Q: What does DFT-HSE06 give for a Ti atom occupying a Sc lattice site in monoclinic ScVO4 [C2/c] (1 out of 4) (remark: doubtful)?
A: The theoretical largest E_g near the Fermi energy is 1.892 eV.
Experimentally, undoped ScVO4 (I41/amd) has an optical gap of 3.49 eV (77 K, lowest band of the luminescence excitation spectrum).

Q: What does MACE-MPA-0 (machine-learned potential) give for tetragonal ScCuOS [P4/nmm]?
A: The mean atomic volume is 13.4 Å^3/atom.